DFT results

compound  space group  system  functional  remark  result  experiment
1T-chromium disulfide  -  -  rev-vdW-DF2  -  volume 16.7 Å³/atom  -
ordered Cd0.5Zn0.5CuO2  Pmm2  on the lattice of MgCu2ZnO4  LDA  -  theoretical band gap 0.00 eV  -
Ta2Mo4C3  Cm  -  PET-OMat-S (machine-learned potential)  -  volume 13.0 Å³/atom  -
digallium pentatelluride (Ga2Te5)  Cmc21  -  rev-vdW-DF2  -  volume 32.1 Å³/atom  -
cubic double perovskite BYNO  -  +0.5% uniaxial strain along [111]  PBEsol  -  theoretical band gap 3.02 eV  unstrained Ba2YNbO6 (Fm-3m): band gap 3.8 eV (powder, diffuse reflectance)
NbGeAs  P4/nmm  -  vdW-DF-C09  -  density of states within about 0.2 eV of the Fermi level 0.322 states/eV per atom  -
TiPt2CoGe2  P-6m2  at 3 GPa  PBEsol+DMFT  -  theoretical band gap 0.00 eV  -
LiVPtHg  F-43m  on the lattice of LiVPtZn  PBEsol  -  theoretical smallest direct gap 0.596 eV  -
TiZr6Bi  P3  -  HSE06  doubtful: it includes the strain energy of another functional's geometry  formation energy -0.10 eV/atom  -
Co2PdPt4  I4mm  on the lattice of Co2PdNi4  PBEsol  -  magnetic moment 0.53 μB/atom  -
dizirconium silicide (Zr2Si)  Pnma  +2.4% biaxial strain in the (001) plane  PET-MAD-S 1.6 (machine-learned potential)  -  volume 20.5 Å³/atom  unstrained Zr2Si (I4/mcm): volume 19.39 Å³/atom (diffraction)
ScFeGe  I4/mmm  no spin  LDA  -  density of states within about 0.4 eV of the Fermi level 0.634 states/eV per atom  -
HfN  F-43m  -  GW (G₀W₀@PBE)  doubtful  mean Fermi velocity 7.925 10⁵ m/s  -
C2H7N3S2  P-1  at 3 GPa  r2SCAN+rVV10  doubtful: the cell may not be fully relaxed  hole mass (harmonic mean over directions) 3.276 m_e  -
Sr3HfTiO7  I4mm  +1.5% biaxial strain in the (110) plane  PBE0  -  theoretical smallest direct gap 4.277 eV  -
Sc3BN4  Imm2  -  HSE06  -  volume 12.3 Å³/atom  -
ordered Hf0.5Ti1.5Si  Fmm2  -  r²SCAN  -  formation energy -0.72 eV/atom  -
full-Heusler ZrCo2Ga  Fm-3m  -  LDA  doubtful: the smearing may have much effect on the result  spin polarisation near the Fermi level 9.28 %; largest spin moment on one atom 0.194 μB  -
ZrCo5  P6/mmm  -  EAM (force field)  -  bulk modulus 184 GPa  -
Pb2ZnO2Cl2  C2/m  +3% biaxial strain in the (001) plane, other dimensions held  rev-vdW-DF2  -  energy relative to the unstrained cell 12.56 meV/atom; mean in-plane stress, positive in tension 3.327 GPa  -
ordered LaFeSi0.5Ge1.5  Pm  -  PBEsol  -  volume 18.3 Å³/atom  -
ordered Cd0.2Hg0.6Mg0.2Te  R3m  -  MACE-MPA-0+D3(BJ) (machine-learned potential)  -  shear modulus (Hill average) 12.26 GPa; Young's modulus (Hill average) 33.22 GPa; elastic constant C11 60.23 GPa; elastic constant C12 30.68 GPa; elastic constant C13 24.90 GPa; elastic constant C33 61.70 GPa  -
Hf5Al2N3  R-3m  -  N12  -  theoretical band gap 0.00 eV  -
K2NiPbO4  P2/m  spins alternating (001) planes  HISS  -  magnetic moment 0.00 μB/atom  -